Computed values

copper silver gallium oxide (Cu3AgGa4O8) (space group R-3m) by hybrid DFT (HSE06) -> cell volume per atom 11.2 Å3/atom
Cd4OS3 (space group Pmn21) by DFT (r2SCAN) -> cell volume per atom 22.9 Å3/atom
intermetallic Ag4Cu3 (space group I4mm) by PET-OMat-S (machine-learned potential) -> cell volume per atom 15.2 Å3/atom
WRb2ClBr5 (space group I4mm) by DFT (r2SCAN) -> cell volume per atom 31.6 Å3/atom
Mo2CSi (space group P-6m2) by DFT (PBEsol) -> cell volume per atom 12.3 Å3/atom
intermetallic SrMgAg2Ga2 (space group P-3m1) by DFT (r2SCAN) -> cell volume per atom 21.9 Å3/atom
scandium rhodium platinum boride (Sc2Rh4Pt2B) (space group I4/mmm) by SevenNet-0 (machine-learned potential) -> cell volume per atom 14.9 Å3/atom
francium cesium copper bromide (Fr3CsCuBr3) (space group Amm2) by DFT (PBEsol) -> cell volume per atom 48.4 Å3/atom
potassium silver selenide (KAgSe) (space group P4/nmm) by hybrid DFT (HSE06) -> cell volume per atom 26.5 Å3/atom [observed: volume = 25.84 Å³/atom (diffraction)]
Ba3AsPO2Se6 (space group P3m1) by B3LYP -> cell volume per atom 30.6 Å3/atom
IrRhP4 (space group Pc) by hybrid DFT (HSE06) -> cell volume per atom 14.9 Å3/atom
intermetallic CeRu4Sn6 (space group I-42m) by N12 -> cell volume per atom 20.7 Å3/atom
intermetallic Ta4Nb4Co (space group I4/mmm) by DFT (PBEsol) -> cell volume per atom 16.8 Å3/atom
hafnium niobium molybdenum nitride (Hf2Nb3MoN6) (space group Amm2) by DFT (r2SCAN) -> cell volume per atom 10.8 Å3/atom
intermetallic LaPt4Zn2Al (space group R-3m) by DFT (r2SCAN) -> cell volume per atom 17.5 Å3/atom
zirconium tantalum platinum germanide (ZrTa3Pt2Ge4) (space group Cm) by DFT (r2SCAN) -> cell volume per atom 16.8 Å3/atom
Ba3Na3AsSb2 (space group P-62m) by MS0 -> cell volume per atom 33.9 Å3/atom
intermetallic Ti3FeIr2 (space group P4/mmm) by PET-OMat-S (machine-learned potential) -> cell volume per atom 14.4 Å3/atom
Cd3PbSSe3 (space group Pmm2) by DFT (r2SCAN) -> cell volume per atom 30.4 Å3/atom
cesium sodium telluride (CsNaTe) (space group P4/nmm) by DFT (r2SCAN) -> cell volume per atom 40.7 Å3/atom
rhombohedral BaBiO3 (space group R-3) by DFT (r2SCAN) -> cell volume per atom 16.6 Å3/atom [observed: volume = 16.52 Å³/atom (diffraction)]
Cd2MgS2Te (space group P3m1) by DFT (r2SCAN) -> cell volume per atom 27.6 Å3/atom
PtSn2S4Se2 (space group Cm) by rev-vdW-DF2 -> cell volume per atom 22.6 Å3/atom
Tl6Sr3As4P2 (space group P-1) by PET-OMAD-S (machine-learned potential) -> cell volume per atom 28.7 Å3/atom